First-principles data

Calculations on Tl3VI6 (R3) with r²SCAN+U+rVV10 yield a density of 5.85 g/cm³ and an energy above competing phases of 69 meV/atom. Calculations on Cr2TaWO8 (P2) with r²SCAN yield a formation energy of -2.55 eV per atom. With derived from HSE06 under pressure (with r²SCAN+rVV10's cells and pressures), we obtain for KNaTe (Pnma) a size of the slope of the HSE06 band gap with the logarithm of the volume of 3.31 eV. With r²SCAN+rVV10, we obtain for Mg3MnO4 (Pm-3m) a volume of 9.7 Å³ per atom. Calculations on CuMnFeO4 (Imma) with r²SCAN+U yield a formation energy of -1.52 eV per atom. Calculations on CsBiFe2O5 (P2/c) with PET-OMat, harmonic (on a structure that the potential relaxed and DFT didn't) yield a lowest optical phonon at Γ (negative if imaginary) by a learned potential of 51 cm⁻¹, a highest phonon at Γ without the LO shift by a learned potential of 706 cm⁻¹, a lowest phonon among the waves that double the cell (negative if imaginary) by a learned potential of 36 cm⁻¹, a most imaginary phonon (negative, or 0 if there is none) by a learned potential of 0 cm⁻¹, a top of the phonon spectrum by a learned potential of 717 cm⁻¹ and a mean phonon frequency by a learned potential of 271 cm⁻¹. Calculations on MnCO3 (manganese carbonate) (Pnma) with r²SCAN+U yield a volume of 9.9 Å³ per atom. Experiment gives MnCO3 (R-3c) a volume of 10.32 Å³/atom (diffraction). With r²SCAN+U, we obtain for Na2MnP2O7 (sodium manganese pyrophosphate) (C2/c) a largest atomic moment of 4.11 μB, a magnetisation of 0.00 T and a lead of parallel spins over the best other order of -3 meV per magnetic atom. With r²SCAN, we obtain for CaBeSi (P6_3/mmc) a formation energy of -0.40 eV per atom. With HSE06, we obtain for MnFe2O4 (R3m) a calculated band gap of 1.45 eV. Experimentally, MnFe2O4 (Fd-3m) has an optical gap of 1.5 eV (nanostructure, 6 nm, diffuse reflectance). Calculations on RbCoO2 (P4/nmm) with r²SCAN+U yield a volume of 15.4 Å³ per atom. Calculations on NaAuF4 (I4/mcm) with HSE06 yield a calculated band gap of 4.24 eV. With r²SCAN+rVV10, we obtain for RbBiZrS4 (Pnma) a magnetic moment of 0.00 μB per atom. With PBEsol+DMFT at 600 K with a fixed double counting, paramagnetic, we obtain for CoPt5P (P4/mmm) (double counting: fixed, kelvin: 600) a paramagnet's gap by DMFT of 0.0 eV, a mass enhancement by DMFT of 4.7, an electronic heat capacity coefficient γ by DMFT, per formula unit of 113.4 mJ/(mol K²), a paramagnet's largest lasting local moment along one axis by DMFT of 1.7 μB and a largest instantaneous local moment along one axis by DMFT of 1.94 μB. With r²SCAN+U, we obtain for MoP2O7 (Pa-3) a volume of 14.2 Å³ per atom. As measured, MoP2O7 (Pa-3) has a volume of 12.53 Å³/atom (diffraction). With r²SCAN, we obtain for NiAsP (Pmn2_1) a volume of 15.0 Å³ per atom.